* Mg2NiAg in P4/mmm: PBEsol energy of formation -0.16 eV/atom
* Mo$_{2}$NbTa$_{3}$ in P4/mmm: r2SCAN calculated band gap 0.00 eV
* GaAl3P3Sb in Amm2: vdW-DF-cx volume 22.5 Å³/atom
* Na2Li2SnO4 in C2/m: LDA energy of formation -2.05 eV/atom
* ReSSe in C2/m: rVV10 (remark: without LO-TO splitting) top optical phonon 331 cm-1
* ReW$_{2}$TaP$_{4}$ in C2: revTPSS (remark: doubtful: it includes the strain energy of another functional's geometry) energy of formation -0.49 eV/atom
* MoTiC in R$\bar{3}$m: HISS calculated band gap 0.00 eV
* HfSn$_{2}$SiO$_{8}$ in Cmmm: PBEsol calculated smallest direct gap 2.172 eV
* tin disulfide in R$\bar{3}$m: r2SCAN+D3(BJ) volume 23.0 Å³/atom
* Zn$_{6}$CuPd$_{2}$ in P$\bar{6}$2m: WC density of states within about 0.2 eV of the Fermi level 0.258 states/eV per atom
* Cd6S2Te3Se in Cm: r2SCAN energy of formation -0.64 eV/atom
* GeSi$_{5}$ in P3m1, (0001) in-plane biaxial strain of -1.5%: r2SCAN energy relative to the unstrained cell 6.758 meV/atom, mean in-plane stress, positive in tension -3.572 GPa
* wurtzite indium nitride in P6$_{3}$mc: PBE0 calculated band gap 1.27 eV; vs experimental value: band gap = 0.7 eV (approximate)
* Au$_{4}$Si in I$\bar{4}$2m: r2SCAN+D3(BJ) density of states within about 0.2 eV of the Fermi level 0.110 states/eV per atom
* Al$_{2}$CuPt$_{3}$ in P3m1: PBEsol elastic constant C33 326.0 GPa, elastic constant C44 36.91 GPa, Poisson's ratio (Hill average) 0.368, longitudinal speed of sound in a polycrystal 4.323 km/s, transverse speed of sound in a polycrystal 1.976 km/s, elastic Debye temperature 272.0 K
* pyrite-type PtSb2 in Pa-3, -2.25% biaxial strain in the (001) plane: HSE06 volume 21.7 Å³/atom; vs experimental value: unstrained PtSb2 (Pa-3): volume = 22.28 Å³/atom (diffraction)
* BaPdGeSi2 in I4mm, no. 107: PBEsol (remark: without LO-TO splitting) top optical phonon 294 cm-1
* ZnAu$_{3}$Y$_{2}$ in R$\bar{3}$m: r2SCAN energy of formation -0.62 eV/atom
* TaAlPb$_{2}$O$_{6}$ in Pmm2: PBEsol volume 12.2 Å³/atom
* TiZnBaSe$_{4}$ in P4/nbm: r2SCAN lattice constant a 8.288 Å, lattice constant c 6.082 Å, density 4.503 g/cm³, mean distance to the nearest neighbour 2.555 Å
* SrBaNa$_{2}$Sb$_{2}$ in P$\bar{4}$m2: r2SCAN lattice constant a 5.502 Å, lattice constant c 7.780 Å, density 3.628 g/cm³, mean distance to the nearest neighbour 3.354 Å
* Nb$_{3}$MoC$_{2}$N$_{2}$ in P3m1: BEEF-vdW density of states within about 0.2 eV of the Fermi level 0.314 states/eV per atom
* Ba2YAuO6 in Fm-3m: PBEsol lowest optical phonon at the zone centre (negative if imaginary) 27.29 cm⁻¹, mean electronic relative permittivity 5.685, long-wavelength refractive index (mean over directions) 2.384, birefringence (extraordinary less ordinary index) 0.000
* ZnHgMg$_{2}$Te$_{3}$S in Cm: PBEsol (remark: doubtful) static permittivity 11.7
* Ga2S2Te in I41md: r2SCAN shear modulus (Hill average) 22.80 GPa, Young's modulus (Hill average) 54.79 GPa, elastic constant C11 67.18 GPa, elastic constant C12 12.74 GPa, elastic constant C13 15.18 GPa
* Pb$_{2}$SiGeC$_{2}$ in P3m1: PET-MAD-S 1.6 (machine-learned potential) energy of formation 0.83 eV/atom
* γ-silicon nitride, +4.5% strain along the [111] axis, no transverse cell relaxation: LAK energy relative to the unstrained cell 38.77 meV/atom, uniaxial stress, positive in tension 32.29 GPa
* IrCoTi$_{2}$La in Cmcm: PBEsol energy of formation -0.50 eV/atom
* Li2SnGeS4 in Cm: SevenNet-l3i5 (machine-learned potential) volume 22.4 Å³/atom
* AuAg$_{3}$Se$_{2}$ in R32: r2SCAN mean electron mass 0.41 m_e
* Sc$_{4}$CB in P2/m: optB86b-vdW (remark: doubtful: it includes the strain energy of another functional's geometry) energy of formation -0.27 eV/atom
* TaW3Mo4 in Pmmm: PET-OMat-S (machine-learned potential) energy of formation -0.08 eV/atom